DFT results

At the r2SCAN+D3(BJ)-ATM level, C7H13Cl2N (space group P212121) (at 1 GPa) shows an average volume per atom of 8.7 Å³/atom. When C7H13Cl2N (P212121) at ambient pressure is measured, the volume is 9.96 Å³/atom (293 K, diffraction). At the RPA@r2SCAN level, Nb$_2$TiMo (space group No. 123) shows a formation energy from the elements of -0.02 eV atom⁻¹.